Computed values

## LiMgPdP (F-43m, no. 216)
r2SCAN results
volume: 14.7 A^3/atom

## GdPt5B2 (C2/m, no. 12)
r2SCAN results
volume: 15.1 A^3/atom

## K2RuNbO6 (Fm-3m, no. 225)
r2SCAN results
volume: 12.2 A^3/atom

## CaPtO2(OH)2 (Fdd2, no. 43), NM calculation
r²SCAN+rVV10 results
volume: 9.6 A^3/atom

## VTc2Rh (Pmm2, no. 25)
r2SCAN results
volume: 13.9 A^3/atom

## MgSc2S4 (Fd-3m)
r2SCAN results
volume: 21.6 A^3/atom
experimental value: volume = 21.43 Å³/atom (diffraction)

## Sr2CoCrO5 (Ima2, no. 46)
r²SCAN+U results
volume: 13.2 A^3/atom

## Cs2ZnCl2F2 (Pnma, no. 62)
r²SCAN+rVV10 results
volume: 25.6 A^3/atom

## Rb2Mn3Se4 (Cm)
r2SCAN results
volume: 27.5 A^3/atom

## KNiInF6 (P-31c, no. 163)
r²SCAN+U results
volume: 16.2 A^3/atom

## CsH2AsO4 (P21, no. 4)
r2SCAN results
volume: 15.7 A^3/atom
experimental value: CsH2AsO4 (Fdd2): volume = 15.72 Å³/atom (diffraction)

## PaSiN3 (R-3c, no. 167)
r2SCAN results
volume: 10.1 A^3/atom

## KClO4 (F-43m, no. 216)
HSE06 results
volume: 18.2 A^3/atom
experimental value: volume = 17.37 Å³/atom (diffraction)

## BaNi2GeP (Pnma, no. 62)
r²SCAN+rVV10 results
volume: 19.3 A^3/atom

## BaIr2Ge5 (P4mm, no. 99)
r2SCAN results
volume: 19.5 A^3/atom

## BaBe2(BO3)(PO4) (Pc, no. 7), NM calculation
r2SCAN results
volume: 10.9 A^3/atom